Calculated properties

compound & symmetry & system & method & remark & highest-frequency Γ mode without LO–TO splitting [cm⁻¹] & experiment \\
\hline
B4P2AsSb & Pmm2 & +2% uniaxial strain along [001], other dimensions held & DFT-PBEsol & without LO-TO splitting & 717 & - \\
InTe (indium monotelluride) & P-6m2, No. 187 & - & r²SCAN+rVV10 & without LO-TO splitting & 206 & - \\
WNi2Al & Fm-3m & - & DFT-r2SCAN & without LO-TO splitting & 313 & - \\
S2TlY & R-3m, No. 166 & - & DFT-PBEsol & without LO-TO splitting & 266 & - \\
YPb2TaO6 & P4/mmm & on the lattice of ScPb2TaO6 & DFT-PBE & without LO-TO splitting & 840 & - \\
Ba3SnHf2O9 & P4/mmm & - & DFT-PBEsol & without LO-TO splitting & 734 & - \\
rock salt silver chloride & - & lattice fixed to that of NaCl & DFT-PBEsol & without LO-TO splitting & 73 & unstrained AgCl (Fm-3m): highest zone-centre phonon 119 cm⁻¹ (25 K, far-infrared reflection) \\
CuPt-ordered InGaP2 & R3m & -2.4% biaxial strain in the (10-10) plane & GFN1-xTB (tight binding) & without LO-TO splitting & 367 & unstrained InGaP2 (alloy, F-43m): highest zone-centre phonon 372 cm⁻¹ (infrared transmission) \\
anatase-type tin dioxide & - & +2% uniaxial deformation along [001] & DFT (LDA) & without LO-TO splitting & 753 & unstrained SnO2 (rutile, P42/mnm): highest zone-centre phonon 777 cm⁻¹ (single crystal, B2g mode) \\
As2Ga4PSb & P3m1, No. 156 & - & GFN1-xTB (tight binding) & without LO-TO splitting & 325 & - \\
CaTiO2Te & P3m1 & +6.75% shear strain between [0001] and [1-100] & SevenNet-0 (machine-learned potential) & without LO-TO splitting & 530 & - \\
Ni4In5Ga3 & P-43m & - & MACE-MPA-0 (machine-learned potential) & without LO-TO splitting & 211 & - \\
PtAu & P-6m2 & +2.25% biaxial strain in the (0001) plane, other dimensions held & revPBE & without LO-TO splitting & 142 & - \\
Hf3S7SeZr & Cm, No. 8 & - & PET-OMat-S+D3(BJ) (machine-learned potential) & without LO-TO splitting & 337 & - \\
C2HfSi & P3m1, No. 156 & - & PET-OMAD-S (machine-learned potential) & without LO-TO splitting & 823 & - \\
zinc-blende SiGe & F-43m & - & RPBE & without LO-TO splitting & 394 & Si0.5Ge0.5 (diamond-type random alloy, Fd-3m): highest zone-centre phonon 490 cm⁻¹ (film, 300 K, Raman scattering) \\
Ga4InP2Sb3 & R3m, No. 160 & - & PET-OMat-S (machine-learned potential) & without LO-TO splitting & 332 & - \\
fluorite-type cobalt disilicide & - & (001) biaxial strain, ε = -3% & vdW-DF & without LO-TO splitting & 337 & - \\
AlN3Sc2 & Immm, No. 71 & shear strain of +2.25% between the [001] and [100] directions & PET-OMAD-S (machine-learned potential) & without LO-TO splitting & 639 & - \\
In4PAsSb2 & I-4 & - & DFT (LDA) & without LO-TO splitting & 305 & - \\
CrFePtNi & P4mm & - & PET-OMat-S (machine-learned potential) & without LO-TO splitting & 269 & - \\
Ge3O8Sn & P2, No. 3 & - & DFT-PBEsol & without LO-TO splitting & 768 & - \\
SnGeTe2 & Cm & - & DFT-PBE & without LO-TO splitting & 146 & - \\
rock salt lanthanum antimonide & - & (001) biaxial strain, ε = +1% & PET-OMat-S (machine-learned potential) & without LO-TO splitting & 112 & - \\
beta-silicon nitride & P63/m, No. 176 & at 16 GPa & DFT-PBE & without LO-TO splitting & 1114 & Si3N4 (P63/m) at ambient pressure: highest zone-centre phonon 1047 cm⁻¹ (Raman) \\
GeSiTi2 & P2/m, No. 10 & - & DFT-r2SCAN & without LO-TO splitting & 350 & - \\
Ag3Pd & I4/mmm, No. 139 & -1.5% uniaxial deformation along [001] & PET-OMat-S (machine-learned potential) & without LO-TO splitting & 176 & - \\
In2GaAs3 & P3m1 & on the lattice of In2GaP3 & DFT-PBEsol & without LO-TO splitting & 283 & - \\
As2BrClMg4 & P2/m, No. 10 & - & DFT-PBE & without LO-TO splitting & 332 & - \\
MoSSe & P-6m2, No. 187 & -0.5% uniaxial deformation along [0001] & SevenNet-l3i5+D3(BJ) (machine-learned potential) & without LO-TO splitting & 460 & MoSSe (Janus 2H-type monolayer, P3m1): highest zone-centre phonon 444 cm⁻¹ (monolayer, 10 K, Raman) \\
AsMgNa & P4/nmm, No. 129 & - & revPBE+D3(BJ) & without LO-TO splitting & 328 & - \\
Sc2O3 (scandium oxide) & R-3c, No. 167 & -3% strain along the [1-100] axis, no transverse cell relaxation & DFT-r2SCAN & without LO-TO splitting & 678 & unstrained Sc2O3 (Ia-3): highest zone-centre phonon 669 cm⁻¹ (powder, Raman) \\